Calculated properties

When hexagonal close-packed iridium (-1% biaxial strain in the (0001) plane) is calculated with r²SCAN (remark: without LO-TO splitting), the highest-frequency Γ mode without LO–TO splitting is 197 cm⁻¹.
We ran SevenNet-l3i5 (machine-learned potential) on Ag$_2$CuSb (No. 25) (remark: without LO-TO splitting) and found that its highest-frequency Γ mode without LO–TO splitting is 138 cm⁻¹.
We ran GFN1-xTB (tight binding) on omega-phase niobium metal (remark: without LO-TO splitting) and found that its highest-frequency Γ mode without LO–TO splitting is 140 cm⁻¹.
When Al$_8$P$_7$As (No. 25) is calculated with GFN1-xTB (tight binding) (remark: without LO-TO splitting), the highest-frequency Γ mode without LO–TO splitting is 419 cm⁻¹.
When B2 NiAl (Pm-3m) (-0.75% biaxial strain in the (001) plane) is calculated with PBEsol (remark: without LO-TO splitting), the highest-frequency Γ mode without LO–TO splitting is 306 cm⁻¹.
We ran PET-OMAD-S (machine-learned potential) on In2PAs (P-4m2) (+3% biaxial strain in the (001) plane, other dimensions held) (remark: without LO-TO splitting) and found that its highest-frequency Γ mode without LO–TO splitting is 272 cm⁻¹.
We ran PET-OMAD-S (machine-learned potential) on SnGeSiN4 (Cm) (remark: without LO-TO splitting) and found that its highest-frequency Γ mode without LO–TO splitting is 821 cm⁻¹.
When cubic perovskite strontium titanium oxide (-1.5% uniaxial strain along [001], other dimensions held) is calculated with AM05 (remark: without LO-TO splitting), the highest-frequency Γ mode without LO–TO splitting is 564 cm⁻¹. In experiments on unstrained SrTiO3 (cubic perovskite, Pm-3m), the highest zone-centre phonon is 546.1 cm⁻¹ (single crystal, 300 K, FTIR reflectivity).
We ran PBEsol on Na$_4$Mg$_2$SeS$_3$ (No. 42) (+4.5% uniaxial strain along [010], other dimensions held) (remark: without LO-TO splitting) and found that its highest-frequency Γ mode without LO–TO splitting is 316 cm⁻¹.
When NbWCr2N2 (P4mm) is calculated with PET-OMat-S (machine-learned potential) (remark: without LO-TO splitting), the highest-frequency Γ mode without LO–TO splitting is 587 cm⁻¹.
When magnesium arsenide (No. 224) (+2.4% biaxial strain in the (001) plane, other dimensions held) is calculated with LDA (remark: without LO-TO splitting), the highest-frequency Γ mode without LO–TO splitting is 357 cm⁻¹.
When MoCrS$_4$ (No. 187) (-1.2% biaxial strain in the (0001) plane) is calculated with SevenNet-0+D3(BJ) (machine-learned potential) (remark: without LO-TO splitting), the highest-frequency Γ mode without LO–TO splitting is 429 cm⁻¹.
We ran Stillinger-Weber (force field) on wurtzite zinc(II) sulfide (No. 186) (+2.25% uniaxial strain along [0001], other dimensions held) (remark: without LO-TO splitting) and found that its highest-frequency Γ mode without LO–TO splitting is 465 cm⁻¹. Experimentally, unstrained ZnS (F-43m) has a highest zone-centre phonon of 278 cm⁻¹ (at 16 K, by Raman scattering).
We ran r²SCAN on ThAu$_2$Al$_2$ (No. 129) (+0.75% biaxial strain in the (110) plane) (remark: without LO-TO splitting) and found that its highest-frequency Γ mode without LO–TO splitting is 331 cm⁻¹.
We ran PBE on Li$_2$VNbO$_6$ (No. 146) (remark: without LO-TO splitting) and found that its highest-frequency Γ mode without LO–TO splitting is 865 cm⁻¹.
When WC-type vanadium monocarbide (-1% biaxial strain in the (0001) plane) is calculated with WC (remark: without LO-TO splitting), the highest-frequency Γ mode without LO–TO splitting is 555 cm⁻¹.
We ran r2SCAN+D3(BJ)-ATM on La$_4$N$_2$S$_3$ (No. 58) (remark: without LO-TO splitting) and found that its highest-frequency Γ mode without LO–TO splitting is 513 cm⁻¹.
We ran PET-MAD-S 1.6 (machine-learned potential) on GaBAl4N6 (Cm) (remark: without LO-TO splitting) and found that its highest-frequency Γ mode without LO–TO splitting is 903 cm⁻¹.
When Cu2PtNi (P3m1) is calculated with SevenNet-0 (machine-learned potential) (remark: without LO-TO splitting), the highest-frequency Γ mode without LO–TO splitting is 257 cm⁻¹.
When GaAlN$_2$ (No. 166) is calculated with PBEsol (remark: without LO-TO splitting), the highest-frequency Γ mode without LO–TO splitting is 683 cm⁻¹.
We ran LDA on W$_2$Ni (No. 225) (remark: without LO-TO splitting) and found that its highest-frequency Γ mode without LO–TO splitting is 181 cm⁻¹.
When InGaSeTe (No. 160) (-2% biaxial strain in the (0001) plane) is calculated with LDA (remark: without LO-TO splitting), the highest-frequency Γ mode without LO–TO splitting is 262 cm⁻¹.
When Cs2CuInI6 (Fm-3m) is calculated with PBE+D3 (remark: without LO-TO splitting), the highest-frequency Γ mode without LO–TO splitting is 120 cm⁻¹.
We ran PBE+D3(BJ) on Hg$_2$SSe (No. 156) (remark: without LO-TO splitting) and found that its highest-frequency Γ mode without LO–TO splitting is 265 cm⁻¹.